Simulation summary

Compound; Symmetry; Case; Theory; Volume [Å³ per atom]; experiment
rhombohedral barium titanate; -; +0.5% biaxial strain in the (0001) plane; PET-OMAD-S+D3(BJ) (machine-learned potential); 13; unstrained BaTiO3 (R3m): volume 12.84 Å³/atom (diffraction)
NaN3 (sodium azide); R-3m; +2% uniaxial strain along [11-20]; SevenNet-0 (machine-learned potential); 15; -